DFT results

r²SCAN+rVV10 gives CaSc3Zn8 [Pmmm] a mean atomic volume of 18 Å³ per atom. r2SCAN predicts that Cs2S2 [Immm] has a mean atomic volume of 43 Å³ per atom. In the lab, it shows a volume of 43.97 Å³/atom (diffraction). r²SCAN+rVV10 gives Na2CaSbH [P4/mmm] a mean atomic volume of 21 Å³ per atom. r2SCAN predicts that Ti2ReGa [Fm-3m] has a mean atomic volume of 15 Å³ per atom. r2SCAN predicts that Y2SeS2 [Immm] has a mean atomic volume of 28 Å³ per atom. r2SCAN predicts that AcPd5P3 [Cmcm] has a mean atomic volume of 17 Å³ per atom. r2SCAN predicts that In2TeBr [R-3m] has a mean atomic volume of 33 Å³ per atom. PBEsol predicts that Hf3MoTc2Ge3 [Amm2] has a mean atomic volume of 16 Å³ per atom.